Li2Ba7Pb2P12O40 (P-1): theory against experiment

Volume: calculated: vdW-DF-cx 13.93 Å³/atom; MACE-MPA-0 (machine-learned potential) 15.21 Å³/atom; DFT-HSE06 14.79 Å³/atom; DFT-PBEsol 14.31 Å³/atom; DFT-r2SCAN 14.46 Å³/atom; r²SCAN+rVV10 14.11 Å³/atom | expt.: 14.33 Å³/atom (296 K, diffraction)